DFT results

Q: What does rMS-RPBEl give for a (100)-oriented film of LaIrAl3 (thickness ≈ 9 Å, Ga substituted for the outermost Al)?
A: The calculated bandgap energy is 0.00 eV.

Task: estimate the optB88-vdW result for cubic Mn4Ir3PtSn4 (P-43m) (remark: not the ground state).
Answer: calculated bandgap energy 0.00 eV

Task: estimate the DFT-HSE06 result for Y6Rh5Cu (Cmmm).
Answer: calculated bandgap energy 0.00 eV

Task: estimate the DFT-PBEsol result for the (100) orthorhombic InAl4As3Sb2 surface (Imm2) (slab thickness = 8.4 Å).
Answer: calculated bandgap energy 0.65 eV

Q: What does DFT-HSE06 give for a (10-10)-oriented film of Mg3Y3Pd2Au (≈13-Å-thick layer, indices in the ordered crystal's lattice basis)?
A: The calculated bandgap energy is 0.00 eV.

Q: What does DFT-HSE06 give for the (101) tetragonal La5Ag4Sn surface (P4/mmm) (slab thickness = 14.6 Å)?
A: The calculated bandgap energy is 0.00 eV.

Q: What does DFT-HSE06 give for ZrTiN (Pmmn)?
A: The calculated bandgap energy is 0.00 eV.

Q: What does DFT-HSE06 give for tetragonal Nb3C2 (P4/mbm)?
A: The calculated bandgap energy is 0.00 eV.

Q: What does DFT-HSE06 give for the (100) tetragonal Mn2Ga5 surface (P4/mbm) (slab thickness = 8.7 Å)?
A: The calculated bandgap energy is 0.00 eV.

Q: What does MS-PBEl give for tetragonal Ti2MoNi (P4/mmm)?
A: The calculated bandgap energy is 0.00 eV.

Q: What does HISS give for orthorhombic Ta11W (Cmmm)?
A: The calculated bandgap energy is 0.00 eV.

Q: What does WC give for rhombohedral PdNiCu2 (R-3m)?
A: The calculated bandgap energy is 0.00 eV.

Task: estimate the DFT-PBEsol result for the (100) tetragonal RhPtNi2 surface (I-4m2) (slab thickness = 7.3 Å).
Answer: calculated bandgap energy 0.00 eV

Task: estimate the DFT-HSE06 result for the (001) surface of Ta4WC5 (I4/mmm) (11.0 Å film).
Answer: calculated bandgap energy 0.00 eV

In experiments on BaSnO3 (Pm-3m), the band gap is 3.0 eV.
Task: estimate the DFT-r2SCAN result for rhombohedral barium metastannate (R-3c).
Answer: calculated bandgap energy 1.60 eV

Task: estimate the DFT-PBEsol result for monoclinic Rb2Li4Ac2BiSb3 (Cm).
Answer: calculated bandgap energy 0.77 eV

Task: estimate the DFT-PBEsol result for tetragonal Pd2AgGa (P4/mmm).
Answer: calculated bandgap energy 0.00 eV

Q: What does DFT-r2SCAN give for the (100) tetragonal CaMnRuSi2 surface (I-4m2) (slab thickness = 7.9 Å)?
A: The calculated bandgap energy is 0.00 eV.

Q: What does DFT-r2SCAN give for the (100) surface of Ta2PtPd4 (C2/m) (4.4 Å film)?
A: The calculated bandgap energy is 0.00 eV.

Q: What does DFT-r2SCAN give for the (001) orthorhombic CsLiCu2Br4 surface (I222) (slab thickness = 13.5 Å)?
A: The calculated bandgap energy is 2.77 eV.

Task: estimate the HISS+SOC result for the (11-20) rhombohedral Mg2Zn3Se2Te3 surface (R3m) (slab thickness = 6.4 Å).
Answer: calculated bandgap energy 2.89 eV

Measurements on Ti2In5 (P4/mbm) find a band gap of 0 eV (metallic, no gap).
Q: What does DFT-HSE06 give for tetragonal Ti2In5 (P4/mbm)?
A: The calculated bandgap energy is 0.00 eV.

Task: estimate the vdW-DF3-opt1 result for orthorhombic Si3Ge2C (Cmc21).
Answer: calculated bandgap energy 0.90 eV

Q: What does DFT-HSE06 give for the (001) surface of BaCaSb (P4/nmm) (17.6 Å film)?
A: The calculated bandgap energy is 0.00 eV.